Calculated properties

Ag4MnO3S (P-1, triclinic) was studied in r²SCAN+rVV10 (remark: the magnetic order is undecided), where its highest magnetic moment on any atom equals 4.20 Bohr magnetons, its volume magnetization μ_0M equals 0.02 T, its spin polarization ratio at the Fermi energy (absolute value) equals 14 % and its energy advantage of parallel spin alignment over the best alternative arrangement equals -9 meV per magnetic atom.
Ni7Cu (Fm-3m, cubic) (double counting: fixed, bands: pbesol, kelvin: 600) was studied in PBEsol+DMFT at 600 K with a fixed double counting, where its magnetic-ion character at the poorer band edge in DMFT, set to 0 if gapless or if a wide band determines the gap equals 0.00 %.
Within r²SCAN+rVV10, In33As28S7 (R3, rhombohedral) is found to have a B_0 of 50 GPa.
BaBe2(BO3)F3 (P6322, hexagonal) was studied in r²SCAN+rVV10, where its B_0 equals 81 GPa.
Within r²SCAN+rVV10, SiAs2Se7 (P1) is found to have a formation energy from the elements of -0.20 eV/atom.
Ga2SnO3 (P-1, triclinic) was studied in r²SCAN+rVV10, where its net magnetic moment μ equals 0.00 μ_B/atom.
TaNiAs (Pnma, orthorhombic) was studied in G₀W₀@HSE06 with spin-orbit coupling, where its G₀W₀ margin of the topological class equals 0.20 eV.
Within r2SCAN meta-GGA, Al2ZrO5 (P-1, triclinic) is found to have a net magnetic moment μ of 0.00 μ_B/atom.
S (C2, monoclinic) was studied in rev-vdW-DF2, where its atomic volume equals 27.8 Å^3/atom. Measurements on S (Fddd) find a volume of 25.76 Å³/atom (298 K, diffraction).
Within r²SCAN+rVV10, LaNi2Au3Sb4 (P21/m, monoclinic) is found to have a net magnetic moment μ of 0.00 μ_B/atom.
Within r2SCAN meta-GGA, Ba2MgMn2Zn5Ge2As2 (I4/mmm, tetragonal) is found to have a formation energy from the elements of -0.51 eV/atom.
MgCd2As2 (P-3m1, trigonal) was studied in r²SCAN+rVV10, where its calculated lowest direct bandgap equals 0.46 eV.
Al2O3 (C2/c, monoclinic) was studied in r2SCAN meta-GGA, where its formation energy from the elements equals -3.04 eV/atom. Experimentally, Al2O3 (α, R-3c) has a formation enthalpy of -3.4735 eV/atom.
The (10-12) surface plane of Ti2GeN (P63/mmc, hexagonal) was studied in r2SCAN meta-GGA, where its surface energy σ equals 1.84 J m⁻².
Within r2SCAN meta-GGA, Mo2Mn3Si (P63/mmc) is found to have a highest magnetic moment on any atom of 2.45 Bohr magnetons, a volume magnetization μ_0M of 0.00 T, a spin polarization ratio at the Fermi energy (absolute value) of 0.00 % and an energy advantage of parallel spin alignment over the best alternative arrangement of -52 meV per magnetic atom.
chalcopyrite ZnSnP2 was studied in HSE06 hybrid DFT, where its calculated lowest direct bandgap equals 1.68 eV and its calculated band gap with SOC equals 1.65 eV. Experimentally, it has a band gap of 1.66 eV (chalcopyrite, at Γ) and a band gap of 1.45 eV (chalcopyrite, 300 K, direct, undoped).